First-principles data

Hf<sub>3</sub>P<sub>2</sub> (space group Pnma, No. 62) by rev-vdW-DF2 → volume 17.9 Å³/atom; vs lab value: volume = 17.84 Å³/atom (293 K, diffraction)
vanadium pentachloride (VCl<sub>5</sub>) (space group P-1, No. 2) by rev-vdW-DF2 (remark: has imaginary modes) → volume 23.9 Å³/atom
Mo2C (space group Pbcn) by rev-vdW-DF2 → volume 12.4 Å³/atom
ruthenium(IV) oxide (RuO<sub>2</sub>) (space group P4<sub>2</sub>/mnm, No. 136) by rev-vdW-DF2 (remark: open d shells are described poorly without a U) → volume 10.5 Å³/atom; vs lab value: volume = 10.46 Å³/atom (diffraction)
Zr<sub>7</sub>P<sub>4</sub> (space group C2/m, No. 12) by rev-vdW-DF2 → volume 18.5 Å³/atom
V4P3 (space group Cmcm) by rev-vdW-DF2 → volume 13.1 Å³/atom
ruthenium metal (Ru) (space group P6<sub>3</sub>/mmc, No. 194) by r2SCAN → volume 13.6 Å³/atom
beta′-molybdenum(VI) oxide (space group P2<sub>1</sub>/c, No. 14) by rev-vdW-DF2 → volume 13.2 Å³/atom; vs lab value: volume = 13.18 Å³/atom (diffraction)
Ta2Si (space group I4/mcm) by rev-vdW-DF2 → volume 16.1 Å³/atom
V3B2 (space group P4/mbm) by rev-vdW-DF2 → volume 9.8 Å³/atom; vs lab value: volume = 10.02 Å³/atom (diffraction)
triniobium octaiodide (Nb<sub>3</sub>I<sub>8</sub>) (space group R-3m, No. 166) by rev-vdW-DF2 (remark: open d shells are described poorly without a U) → volume 32.1 Å³/atom; vs lab value: volume = 31.62 Å³/atom (diffraction)
A15 trivanadium silicide by rev-vdW-DF2 → volume 12.8 Å³/atom; vs lab value: volume = 13.03 Å³/atom (diffraction)
Nb3Cl7 (space group Cmce) by rev-vdW-DF2 → volume 23.0 Å³/atom; vs lab value: volume = 22.77 Å³/atom (diffraction)
D022 vanadium trialuminide (space group I4/mmm, No. 139) by rev-vdW-DF2 → volume 14.6 Å³/atom
rhombohedral aluminium carbide by rev-vdW-DF2 → volume 11.6 Å³/atom; vs lab value: volume = 11.42 Å³/atom (diffraction)
Hf<sub>3</sub>P (space group P4<sub>2</sub>/n, No. 86) by rev-vdW-DF2 → volume 18.8 Å³/atom
Hf2Al3 (space group Fdd2) by rev-vdW-DF2 → volume 18.0 Å³/atom
skutterudite iridium triphosphide by rev-vdW-DF2 → volume 16.4 Å³/atom
Zr<sub>3</sub>P (space group P4<sub>2</sub>/n, No. 86) by rev-vdW-DF2 → volume 19.4 Å³/atom
Zn<sub>7</sub>Mo (space group Fm-3m, No. 225) by rev-vdW-DF2 → volume 14.7 Å³/atom
elemental silver (Ag) (space group Fm-3m, No. 225) by RPBE → volume 18.7 Å³/atom; vs lab value: volume = 17.06 Å³/atom (diffraction)
MoO<sub>2</sub>I<sub>2</sub> (space group C2/c, No. 15) by rev-vdW-DF2 (remark: has imaginary modes) → volume 24.9 Å³/atom
molybdenum tribromide (MoBr<sub>3</sub>) (space group P6<sub>3</sub>/mcm, No. 193) by rev-vdW-DF2 (remark: has imaginary modes; open d shells are described poorly without a U) → volume 28.9 Å³/atom; vs lab value: MoBr3 (Pmmn): volume = 28.53 Å³/atom (diffraction)
W<sub>3</sub>O<sub>8</sub> (space group Pbam, No. 55) by rev-vdW-DF2 → volume 12.7 Å³/atom